First-principles data

We ran PBEsol on ZnSiN2 (space group R3m) and found that its lowest optical phonon frequency at Γ (imaginary shown as negative) is 164.4 cm^-1. We ran HSE06+D3 on C12H6N2O2S (space group P21/c) and found that its lattice parameter a is 4.544 Å, its length of lattice vector b is 20.82 Å, its c-axis length is 11.54 Å, its density is 1.581 g/cm^3, its mean nearest-neighbour distance is 1.216 Å and its lattice angle β of the conventional cell is 111.3 deg. Experimentally, it has a = 4.43 Å (single crystal, 120 K, single-crystal X-ray diffraction, on the paper's own axes). We ran LDA on C22H12N2O2S (space group P-1) (at 2 GPa) (remark: doubtful) and found that its electron effective mass m* is 3.84 mₑ. We ran PBEsol on NbCrSr2O6 (space group C2/m) (alternating spin-up and spin-down (010) planes) and found that its magnetic moment is 0.00 μB per atom.